{"formula": "trigonal SnO2", "sg": "P3121", "case": "Ga atom occupying a Sn lattice site, with 11.1% gallium", "xc": "DFT-HSE06", "calculated largest gap near EF [eV]": 2.444, "calculated occupied-unoccupied gap [eV]": 0.589, "total magnetic moment per cell [μ_B]": 1, "maximum atom-resolved spin moment [μ_B]": 0.317, "measured": "undoped SnO2 (phase not stated): band gap = 3.5 eV (before swift heavy ion irradiation)"}
{"formula": "ZrO2", "sg": "Pca21", "case": "neutral Zr vacancy, 24-atom cell", "xc": "DFT-PBEsol", "remark": "doubtful", "calculated largest gap near EF [eV]": 3.323, "measured": "undoped ZrO2 (phase not stated): band gap = 5.8 eV"}
{"formula": "wurtzite AlN", "sg": "P63mc", "xc": "DFT-HSE06", "calculated largest gap near EF [eV]": 5.486, "calculated occupied-unoccupied gap [eV]": 5.486, "measured": "band gap = 6.1 eV (wurtzite, single crystal, 1.7 K, optical reflectance plus estimated exciton binding energy)"}
{"formula": "trigonal ordered Mg0.5Zn0.5O", "sg": "P3m1", "case": "ε_biaxial = -1%, strain plane (0001)", "xc": "PBE+D3", "calculated largest gap near EF [eV]": 1.626, "calculated occupied-unoccupied gap [eV]": 1.626, "measured": "Mg0.5Zn0.5O (alloy): band gap = 4.5 eV (film)"}
{"formula": "rhombohedral ordered Sn0.5Ge0.5S0.5Te0.5", "sg": "R3m", "case": "Sb atom occupying a Te lattice site, 1 out of 7", "xc": "DFT-PBE", "calculated largest gap near EF [eV]": 0.242, "calculated occupied-unoccupied gap [eV]": 0.000}
{"formula": "orthorhombic Ge2Si5", "sg": "Imm2", "xc": "DFT-PBEsol", "calculated largest gap near EF [eV]": 0.311, "calculated occupied-unoccupied gap [eV]": 0.311}
{"formula": "monoclinic Na2ZnGeO4", "sg": "C2/m", "case": "Cu atom occupying a Zn lattice site, 1 out of 4", "xc": "DFT-PBE", "calculated largest gap near EF [eV]": 0.657, "calculated occupied-unoccupied gap [eV]": 0.657}
{"formula": "tetragonal ordered Al0.2In0.4Ga0.4P", "sg": "I-4m2", "case": "As atom occupying a P lattice site (next to 4 In), 1 out of 25", "xc": "DFT-PBE", "calculated largest gap near EF [eV]": 0.998, "calculated occupied-unoccupied gap [eV]": 0.998}
{"formula": "orthorhombic InAl2P3", "sg": "Pmm2", "case": "neutral P vacancy (site 4 of 4), 24-atom supercell", "xc": "PBE0", "remark": "doubtful: a missing or small moment may come from starting with too little spin, or none", "calculated largest gap near EF [eV]": 1.251, "calculated occupied-unoccupied gap [eV]": 0.000, "total magnetic moment per cell [μ_B]": 0.000, "maximum atom-resolved spin moment [μ_B]": 0.000}
{"formula": "monoclinic ordered In0.8Al0.2P0.6As0.4", "sg": "Cm", "case": "Se atom occupying a P lattice site (next to 4 In), 1 out of 9", "xc": "DFT-PBEsol", "calculated largest gap near EF [eV]": 0.237, "calculated occupied-unoccupied gap [eV]": 0.000}
{"formula": "Al2PAs", "sg": "R3m", "case": "neutral Al vacancy (next to 1 As and 3 P), 28-atom cell", "xc": "PBE+D3(BJ)", "remark": "doubtful: the moment doesn't fit the electron count, so bands are partly filled on this k-mesh", "calculated largest gap near EF [eV]": 1.214, "calculated occupied-unoccupied gap [eV]": 0.000}
{"formula": "ScGe2SbTe5", "sg": "P3m1", "case": "As substituting for Te (next to 3 Sb), 1 in 20", "xc": "rVV10", "calculated largest gap near EF [eV]": 0.335, "calculated occupied-unoccupied gap [eV]": 0.000}